DFT results

## rhombohedral ordered NaMg0.5Hg0.5F3 (R3), R3 chemical order, 77% hetero-pairs
PET-MAD-S 1.6 (machine-learned potential) results
GH: 22.06 GPa
Young's modulus (Voigt–Reuss–Hill average): 59.22 GPa
elastic stiffness c11: 99.14 GPa
elastic stiffness c12: 54.53 GPa
elastic stiffness c13: 47.11 GPa
elastic stiffness c33: 75.38 GPa

## VTaGe (I4/mmm)
DFT (r2SCAN) results
remark: doubtful: the cell is unstable against strain in DFT
GH: 35.44 GPa
Young's modulus (Voigt–Reuss–Hill average): 99.38 GPa
elastic stiffness c11: 187.7 GPa
elastic stiffness c12: 184.8 GPa
elastic stiffness c13: 106.8 GPa
elastic stiffness c33: 365.8 GPa

## tetragonal ZnS (P42/mnm)
PET-OMat-S (machine-learned potential) results
GH: 28.19 GPa
Young's modulus (Voigt–Reuss–Hill average): 73.77 GPa
elastic stiffness c11: 102.1 GPa
elastic stiffness c12: 36.44 GPa
elastic stiffness c13: 43.85 GPa
elastic stiffness c33: 131.0 GPa
lab value: ZnS (F-43m): shear modulus = 30.9 GPa (isotropic average of measured elastic constants); ZnS (phase not stated): Young's modulus = 74.5 GPa (CVD)

## monoclinic In2BPAs2 (Pm)
PET-OMAD-S (machine-learned potential) results
GH: 27.55 GPa
Young's modulus (Voigt–Reuss–Hill average): 71.62 GPa
Poisson's ratio (Voigt–Reuss–Hill average): 0.300
longitudinal sound speed in the polycrystalline material: 4.251 km/s
aggregate shear-wave velocity VS: 2.274 km/s
ΘD (elastic): 270.3 K